BiAsSe2Te, 2D sheet / DFT (PBE) / lattice constant a 4.072 Å / mean distance to the nearest neighbour 2.821 Å / height between the outermost atoms 7.062 Å / shortest distance from Te to its first shell of neighbours 2.993 Å / longest distance from Te to its first shell of neighbours 3.261 Å
Ca2Ge [P63/mmc] / PW91 / density of states within about 0.2 eV of the Fermi level 0.084 states/eV per atom
Heusler Co2MnGa, external pressure of 4 GPa / DFT (PBEsol) / computed band gap 0.00 eV [experiment: Co2MnGa (Fm-3m) at ambient pressure: band gap = 0 eV (a metal, no gap)]
cadmium zinc sulfide CdZnS2 [P3m1, trigonal], [0001] axis strained uniaxially by -2.4% / DFT (PBEsol) / mean transverse strain 0.783 %
Ni3Cu3Sn2 intermetallic [Pm, monoclinic], [100] axis strained uniaxially by +2% / r2SCAN meta-GGA / lattice constant a 4.692 Å / lattice constant b 4.257 Å / lattice constant c 5.306 Å / density 9.466 g/cm³ / mean distance to the nearest neighbour 2.576 Å / shortest distance from Cu to its first shell of neighbours 2.533 Å
calcium aluminum sulfide CaAl2S4 [Fd-3m, cubic] / vdW-DF-cx (remark: without LO-TO splitting) / top optical phonon 404 cm⁻¹
chalcopyrite CdGeAs2, (001) in-plane biaxial strain of -0.75% / r2SCAN meta-GGA / energy relative to the unstrained cell 0.750 meV/atom / mean in-plane stress, positive in tension -0.618 GPa
Cd4STe3 [Pm, monoclinic] / DFT (PBE) / volume 32.0 Å³ per atom
Pt2GeSi [P2_1/m, monoclinic] / optB86b-vdW / volume 16.0 Å³ per atom
Ag3Sb [Pmm2] / AM05 / density of states within about 0.2 eV of the Fermi level 0.277 states/eV per atom / mean Fermi velocity 9.329 10⁵ m/s
AgCu11Al4 intermetallic [P-4m2, tetragonal], (001) in-plane biaxial strain of +1% / DFT (PBE) / volume 13.1 Å³ per atom
Ga2Al4As3Sb3 [Cm], +4.5% shear strain between [100] and [010] / BLYP (remark: doubtful: the gap is so narrow that the bands may be crossed or inverted) / computed smallest direct gap 0.106 eV
CuAu-ordered GaAlAs2 [P-4m2] / RPBE+D3 / volume 23.4 Å³ per atom
L21 TmAg2In / MACE-MPA-0 (machine-learned potential) / shear modulus (Hill average) 27.45 GPa / Young's modulus (Hill average) 73.58 GPa / elastic constant C11 94.13 GPa / elastic constant C12 68.16 GPa / elastic constant C44 45.06 GPa / Poisson's ratio (Hill average) 0.340
In2Al2N3P [Pmm2, orthorhombic], (001) in-plane biaxial strain of +2.25% / PET-OMAD-S (machine-learned potential) / volume 15.0 Å³ per atom
SnSiO4 [P2], -1.5% uniaxial strain along [010] / LAK / computed smallest direct gap 2.937 eV
Nb2VRe intermetallic [P2/m, monoclinic] / PET-OMat-S (machine-learned potential) / lowest optical phonon at the zone centre (negative if imaginary) 145.6 cm⁻¹
BaZrO2Cl2 [P4mm, tetragonal] / GLLB-SC / mean electron mass 0.86 electron masses
bismuth indium gallium selenide BiIn2GaSe6 [R3, rhombohedral], +1.8% [11-20]/[0001] shear strain / PBE0@PBE (remark: doubtful: the k-points may have missed a band edge, or a crossing of bands) / computed band gap 1.73 eV
MgGa2GeN4 [I-4, tetragonal], (110) in-plane biaxial strain of +3% / DFT (PBEsol) / static permittivity 10.8
BiSbS2I2 [Pmn2_1, orthorhombic], [100] axis strained by +1.5%, remaining dimensions unchanged / PBE+D3(BJ) / lowest optical phonon at the zone centre (negative if imaginary) 27.70 cm⁻¹
CsCdAs3O6 [R3] / r2SCAN+D3(BJ) / mean electron mass 0.90 electron masses
Sn4SiGe3 [P3m1], +3% biaxial strain in the (0001) plane / DFT (PBEsol) / volume 29.4 Å³ per atom
yttrium scandium indium nitride YSc2InN4 [R3m, rhombohedral] / r2SCAN meta-GGA / hole mass (harmonic mean over directions) 0.425 m_e
GdHgPb intermetallic [P6_3/mmc, hexagonal] / MACE-MPA-0 (machine-learned potential) / energy of formation -0.32 eV per atom
Sc2Ru2AsP [P-6] / DFT (PBEsol) / volume 15.3 Å³ per atom
hafnium zirconium oxide Hf2ZrO6 [P-3m1, trigonal] / MACE-MPA-0 (machine-learned potential) / volume 11.1 Å³ per atom
Pd2TeSeS2 [Pc, monoclinic], [001] axis strained uniaxially by +1.2% / HSE06 hybrid DFT / computed band gap 1.24 eV
Li2NaBi intermetallic [Fm-3m, cubic] / DFT-LDA / lowest optical phonon at the zone centre (negative if imaginary) 132.2 cm⁻¹
CuSn4 intermetallic [Ccce, orthorhombic], (001) in-plane biaxial strain of -2% / RPBE / energy relative to the unstrained cell 5.647 meV/atom / mean in-plane stress, positive in tension -1.742 GPa
tungsten tin telluride WSnTe4 [P3m1, trigonal] / DFT-LDA / energy of formation 0.11 eV per atom
VZr3S2Se6 [Pm] / DFT (PBE) (remark: doubtful: it includes the strain energy of another functional's geometry) / energy of formation -1.20 eV per atom